Measurements on SiO2 (P43212) find a = 7.446, c = 8.584 Å (293 K, diffraction). Measurements on SiO2 (hexagonal quartz-like) find a density of 2.65 g/cm³.
Q: What does DFT-PBEsol give for keatite (SiO2) [P43212]?
A: The unit-cell parameter a is 7.535 Å, the c is 9.093 Å, the ρ is 2.319 g/cc, the average nearest-neighbor distance is 1.615 Å, the shortest center-to-vertex distance in the Si coordination polyhedron is 1.612 Å and the maximum first-shell bond length around silicon is 1.623 Å.

Q: What does DFT (r2SCAN) give for RuNi2AgCu4 [R-3m]?
A: The unit-cell parameter a is 4.115 Å, the c is 20.19 Å, the ρ is 9.764 g/cc and the average nearest-neighbor distance is 2.479 Å.